MACE-MPA-0+D3(BJ) (machine-learned potential) predicts that ordered In0.5Ga0.5S (P-6m2) (+4.5% equibiaxial strain in (0001)) (remark: without LO-TO splitting) has an ω_max(Γ) of 294 cm-1.

GGA-PBE predicts that TaNi3 (Pmmn) (-1.2% uniaxial strain along [010]) has a longest Ni–neighbour distance in the first coordination sphere of 2.700 Å and a mean lateral strain ε_lat of 0.330 %.

vdW-DF2 predicts that ordered Hf0.5Zr0.5O2 (P-4m2) has an effective mass of electrons of 0.98 m0.

r²SCAN predicts that MgSnO2 (P4mm) has a calculated VBM–CBM gap of 1.95 eV.

GGA-PBEsol gives CsCuO2 (Cmcm) (-1.5% equibiaxial strain in (001)) a calculated VBM–CBM gap of 0.89 eV.

MACE-MPA-0 (machine-learned potential) gives Ta2ZrSi6 (C222) a bulk elastic modulus of 209 GPa.

r²SCAN predicts that PbZrO3 (Amm2) has a formation energy of -2.76 eV per atom.

GGA-PBE gives B2 MgPd a DOS near EF (about ±0.2 eV) of 0.430 states/eV per atom, a polarization-averaged intraband plasma energy of 7.534 eV and a direction-averaged resistivity scaling figure of merit (ρ0λ) of 8.152 10⁻¹⁶ Ω m².

GGA-PBE gives RbBe2BO3F2 (R32) a mean atomic volume of 13.2 Å^3/atom. Experiment gives it a volume of 12.53 Å³/atom (293 K, diffraction).

MACE-MPA-0 (machine-learned potential) predicts that face-centered cubic Co ([111] axis strained uniaxially by +1.5%) has an energy relative to the unstrained structure of 2.609 meV per atom and a σ (uniaxial, tension positive) of 5.046 GPa.

r²SCAN predicts that LaMn4Al8 (I4/mmm) has a DOS near EF (about ±0.4 eV) of 0.497 states/eV per atom, a spin polarization ratio near the Fermi energy of -38.66 % and a largest single-site spin moment (m_max) of 2.862 μ_B.

GW (G₀W₀@PBE) predicts that ordered In0.5Ga0.5N (P3m1) (shear strain of +2.4% between the [0001] and [1-100] directions) has a calculated VBM–CBM gap of 0.94 eV. As measured, In0.5Ga0.5N (alloy, wurtzite, P63mc) has a band gap of 1.75 eV (film, 295 K, optical absorption).

rev-vdW-DF2 gives Ge4SSe3 (Pm) (-3% biaxial strain in the (001) plane) a mean atomic volume of 21.7 Å^3/atom.

GGA-PBE gives NaTlI2 (P4/mmm) a calculated density of 5.484 g/cm3, an average nearest-neighbor distance ⟨dNN⟩ of 3.587 Å, a lattice parameter a of 4.163 Å, a unit-cell parameter c of 8.405 Å and an average Na-site bond length (8 nearest neighbors) of 3.557 Å.

LDA predicts that rutile TiO2 (P42/mnm) (-1% uniaxial strain along [001]) has a mean atomic volume of 10.0 Å^3/atom. Measurements on unstrained TiO2 (P42/mnm) find a volume of 10.38 Å³/atom (diffraction).

GLLB-SC gives a freestanding sheet of ordered In0.5Ga0.5Se a hole effective mass (harmonic mean over directions) of 3.414 m0.

GGA-PBE predicts that MnAu2 (I4/mmm) has a DOS near EF (about ±0.2 eV) of 0.310 states/eV per atom, a mean Fermi speed of 8.138 10⁵ m/s, a spin polarization ratio near the Fermi energy of -0.92 % and a largest single-site spin moment (m_max) of 3.838 μ_B. In the lab, MnAu2 (I4/mmm) shows an ordered moment of 3.04 μB (tetragonal, for Mn, 290 K).

r²SCAN predicts that WTaGe2Si2 (P4/mmm) has a calculated VBM–CBM gap of 0.00 eV.

GGA-PBEsol predicts that AuAgPb3 (C2) (-4.5% strain along the [001] axis, no transverse cell relaxation) has a DOS near EF (about ±0.2 eV) of 0.412 states/eV per atom and a σ (uniaxial, tension positive) of -3.738 GPa.

GGA-PBE gives Zr3Mn3Bi2 (R32) (without spin polarization) a mean atomic volume of 18.3 Å^3/atom.

PET-MAD-S 1.6 (machine-learned potential) gives Sn2STe (Cm) (-3% uniaxial strain along [100]) an energy relative to the unstrained structure of 1.897 meV per atom and a σ (uniaxial, tension positive) of -0.684 GPa.

PET-OMAD-S (machine-learned potential) predicts that TiPd2Hg (Fm-3m) (remark: without LO-TO splitting) has an ω_max(Γ) of 170 cm-1.

CHGNet 0.3.0 (machine-learned potential) predicts that Pb4MnS2Te3 (C2/m) (+3% equibiaxial strain in (001)) has a mean atomic volume of 31.6 Å^3/atom.

GGA-PBEsol gives Co3Pt2Ni3 (P-4m2) (+1% equibiaxial strain in (001)) a net spin moment of 1.00 Bohr magnetons per atom.